{"formula": "tetragonal Ru3TaSi2", "sg": "P4/mmm, tetragonal", "xc": "DFT-PBEsol", "Voigt–Reuss–Hill shear modulus [GPa]": 101.8, "Hill Young's modulus E_H [GPa]": 271.8, "C11 [GPa]": 468.4, "C12 [GPa]": 156.8, "C13 [GPa]": 206.9, "C33 [GPa]": 404.8}
{"formula": "rhombohedral CaSb(11-20)", "sg": "R3m, rhombohedral", "case": "9.7 Å slab", "xc": "HISS", "ionization potential [eV]": 4.17}
{"formula": "monoclinic Nb2Hf2CN3(110)", "sg": "P2/m, monoclinic", "case": "5.3 Å slab", "xc": "hybrid DFT (HSE06)", "DOS near E_F (about ±0.2 eV) [states/eV per atom]": 0.189}
{"formula": "orthorhombic Al4Ag2MoNb", "sg": "Pmm2, orthorhombic", "case": "neutral aluminum monovacancy (V_Al) (site 4 of 4), 32 atoms/cell", "xc": "r2SCAN+SOC", "DOS near E_F (about ±0.4 eV) [states/eV per atom]": 0.684}
{"formula": "Zn2OS", "sg": "I-42d", "case": "(110) surface, 8.7 Å film", "xc": "optB86b-vdW", "ionization potential [eV]": 6.03}
{"formula": "MoW", "case": "(100) thin film, ca. 8 Å thick, outermost molybdenum exchanged for tantalum", "xc": "DFT (r2SCAN)", "DOS near E_F (about ±0.2 eV) [states/eV per atom]": 0.728}
{"formula": "orthorhombic GaIn2Sc2N5", "sg": "Immm, orthorhombic", "case": "neutral nitrogen monovacancy (V_N) (next to 4 In and 2 Sc), 30-atom supercell, referenced to the pure elements", "xc": "SevenNet-0 (machine-learned potential)", "formation energy [eV]": 1.90}
{"formula": "cubic Ni3Rh", "sg": "Pm-3m, cubic", "xc": "HSEsol", "net spin moment [Bohr magnetons per atom]": 1.03}
{"formula": "orthorhombic PdNbSi(110)", "sg": "Pnma, orthorhombic", "case": "6.5 Å slab", "xc": "r2SCAN+rVV10", "remark": "doubtful: it includes the strain energy of another functional's geometry", "surface energy [J m⁻²]": 2.60}
{"formula": "HfTiV2N4", "sg": "R3m", "xc": "hybrid DFT (HSE06)", "remark": "doubtful: it includes the strain energy of another functional's geometry", "formation energy from the elements [eV per atom]": -1.35}
{"formula": "hexagonal Sc4C2SbP", "sg": "P-6m2, hexagonal", "case": "arsenic incorporated on the antimony sublattice (As_Sb), site fraction 1/4", "xc": "r2SCAN+SOC", "DOS near E_F (about ±0.4 eV) [states/eV per atom]": 0.218}
{"formula": "Mo6Cr7", "sg": "R-3m", "xc": "DFT (r2SCAN)", "C33 [GPa]": 431.0, "C44 [GPa]": 67.50, "VRH Poisson's ratio": 0.372, "aggregate compressional wave velocity V_P [km s⁻¹]": 6.482, "isotropic aggregate V_S [km s⁻¹]": 2.930, "Debye characteristic temperature from elastic data [K]": 413.5}
{"formula": "trigonal SrSi2", "sg": "P-3m1, trigonal", "experiment": "SrSi2 (P4332): volume = 23.26 Å³/atom (diffraction)", "xc": "DFT (r2SCAN)", "V/N [Å³/atom]": 23.5}
{"formula": "monoclinic Cs2TeO2F4", "sg": "C2/m, monoclinic", "case": "chlorine incorporated on the oxygen sublattice (Cl_O), site fraction 1/8", "xc": "r2SCAN+D3(BJ)-ATM", "M_tot per cell [μ_B]": 1, "maximum local spin moment [μ_B]": 0.254}
{"formula": "monoclinic Cu2SbTe3(010)", "sg": "Cc, monoclinic", "case": "14.7 Å slab", "xc": "DFT (r2SCAN)", "mean distance to the closest neighbouring atom [Å]": 2.576, "film thickness (nucleus to nucleus) [Å]": 12.26, "closest atom–atom distance [Å]": 2.474}
{"formula": "tetragonal NiPdGe", "sg": "P4/nmm, tetragonal", "case": "silicon incorporated on the germanium sublattice (Si_Ge), site fraction 1/8", "xc": "r2SCAN+SOC", "remark": "doubtful: it includes the strain energy of another functional's geometry", "energy of substitution [eV]": -0.63}
{"formula": "tetragonal CoMoVTi(110)", "sg": "P4mm, tetragonal", "case": "6.4 Å slab", "xc": "DFT (LDA)", "vacuum work function [eV]": 4.76}
{"formula": "InTe", "sg": "R-3m", "experiment": "InTe (Fm-3m): volume = 29.22 Å³/atom (diffraction)", "xc": "r2SCAN+D4+SOC", "V/N [Å³/atom]": 36.5}
{"formula": "monoclinic Cu2UP2O10", "sg": "C2/m, monoclinic", "case": "neutral hydrogen in an interstitial position (H_i), 30 atoms/cell", "xc": "DFT (r2SCAN)", "remark": "doubtful", "M_tot per cell [μ_B]": 0.248, "maximum local spin moment [μ_B]": 0.625}
{"formula": "4H-Ag", "sg": "P63/mmc", "experiment": "volume = 18.04 Å³/atom (diffraction)", "xc": "SCC-DFTB (tight binding)", "V/N [Å³/atom]": 19.3}
{"formula": "monoclinic Al5InN5As", "sg": "Cm, monoclinic", "xc": "DFT (r2SCAN)", "V/N [Å³/atom]": 12.7}
{"formula": "monoclinic In3Rh7(100)", "sg": "C2/m, monoclinic", "case": "13.7 Å slab", "xc": "vdW-DF-cx", "DOS near E_F (about ±0.2 eV) [states/eV per atom]": 1.341}
{"formula": "monoclinic CrLiGe2O6(010)", "sg": "C2/c, monoclinic", "case": "8.5 Å slab", "xc": "PBEsol+DMFT", "largest long-lived d-shell local moment in the paramagnetic state [μ_B]": 2.931, "largest instantaneous d-electron local moment [μ_B]": 3.066}
{"formula": "ScHf4N4", "sg": "I4/m", "case": "neutral Sc vacancy, 36-atom cell, from the pure elements", "xc": "PET-MAD-S 1.6 (machine-learned potential)", "formation energy [eV]": 3.18}